DFT results

Within MACE-MPA-0 (machine-learned potential), CuAu (#194) is found to have a V/N of 17.9 A^3/atom. As measured, CuAu (P4/mmm) has a volume of 14.39 Å³/atom (diffraction).